formula & space group & system & functional & remark & static k value & expt. \\
\hline
ordered Sc0.5In0.5N & P3m1 & (0001) plane strained biaxially by -1% & revPBE+D3(BJ)-ATM & - & 12.6 & - \\
Ge2N2O & Cmc21 & - & DFT-PBEsol & - & 7.6 & - \\
InAlPAs & Pmm2 & at 0.5 GPa & DFT-PBE & doubtful & 13.3 & - \\
cubic strontium chloride & - & - & DFT-PBE & - & 8.5 & static permittivity = 9.19 (298 K) \\
chalcopyrite copper aluminium diselenide & - & - & DFT-PBEsol & doubtful & 10.2 & static permittivity = 8.28 (in the basal plane, polarised infrared reflectivity) \\
NaLiSe & F-43m & (001) plane strained biaxially by -1.5% & DFT-PBE & - & 8.3 & - \\
LiInO2 (lithium indium oxide) & I41/amd & at 5 GPa & DFT-PBEsol & - & 18.7 & - \\
In2GaAlO6 & P-6m2 & +2% biaxial strain in the (11-20) plane & DFT-PBEsol & - & 12.2 & - \\
fluorite cadmium(II) fluoride & Fm-3m & - & DFT-PBEsol & - & 8.8 & static permittivity = 8 (cubic fluorite, radio-frequency impedance) \\
ordered ZnSe0.5S0.5 & P3m1 & under uniaxial strain of +2% in the [11-20] direction & DFT-PBEsol & - & 9.6 & - \\
Pb2ZrTiO6 & P4mm & -3% uniaxial strain along [110] & DFT-PBEsol & - & 117.9 & PbZr0.5Ti0.5O3 (tetragonal perovskite, mainly c-axis oriented, slight rhombohedral content, P4mm): static permittivity = 250 (film, along c, 300 K, LCR meter) \\
BaCu2O2 & I41/amd & - & DFT-PBE & - & 15.7 & - \\
Sc3Al2N5 & Immm & - & DFT-PBEsol & doubtful & 51.0 & - \\
ScGaAl2N4 & P4/mmm & - & DFT (r2SCAN) & doubtful & 46.1 & - \\
ordered MoSe1.5Te0.5 & P3m1 & (0001) plane strained biaxially by -1.5% & PBE+D3(BJ) & doubtful & 16.5 & - \\
rock-salt calcium sulphide & - & - & DFT (LDA) & - & 11.4 & static permittivity = 9.3 \\
tetragonal lead titanium oxide & P4mm & (001) plane strained biaxially by -1% & DFT-PBEsol & doubtful & 50.7 & unstrained PbTiO3 (P4mm): static permittivity = 210 (298 K) \\
KAg2PS4 & I-42m & +3% (100) biaxial strain, out-of-plane dimension fixed & DFT-PBEsol & - & 11.5 & - \\
Mg4HfSiO8 & F-43m & - & DFT-PBEsol & - & 9.6 & - \\
MgS (magnesium sulphide) & P63mc & (0001) plane strained biaxially by -2% & DFT-PBEsol & - & 6.6 & unstrained MgS (rock salt, Fm-3m): static permittivity = 11 \\
zinc-blende aluminum antimonide & - & +4.5% (111) biaxial strain, out-of-plane dimension fixed & DFT-PBEsol & doubtful & 15.5 & unstrained AlSb (cubic, F-43m): static permittivity = 11.21 \\
willemite-II silicon nitride & - & - & DFT-PBE & - & 9.5 & Si3N4 (amorphous): static permittivity = 7.5 \\
ZrTiN2Cl2 & Pmm2 & - & PBE+D3(BJ) & doubtful & 55.5 & - \\
La2O3 (lanthanum(III) oxide) & P6/mmm & initial structure: P321 & DFT-PBEsol & - & 20.1 & La2O3 (P-3m1): static permittivity = 30 (approximate value) \\
K2Sb2Al2O7 & P-3m1 & +3.6% shear strain between [1-100] and [0001] & r²SCAN+D3(BJ)-ATM & - & 7.0 & - \\
K2NiF4-type barium orthostannate & - & - & DFT-PBEsol & - & 18.1 & - \\
HfTi3O8 & C222 & - & DFT-PBEsol & doubtful & 69.9 & - \\
Sr2PtTeO6 & C2/m & - & DFT-PBEsol & - & 12.7 & - \\
Mg4GeSiO8 & F-43m & - & DFT-PBEsol & - & 8.2 & - \\
ordered W0.5Mo0.5S2 & P-6m2 & at 1.5 GPa & PBE+D3(BJ) & - & 12.7 & - \\
rutile zinc difluoride & - & under uniaxial strain of -0.8% in the [100] direction & DFT-PBEsol & - & 7.8 & - \\
LiF2H & R-3m & (0001) plane strained biaxially by +2% & DFT-PBE & - & 10.1 & - \\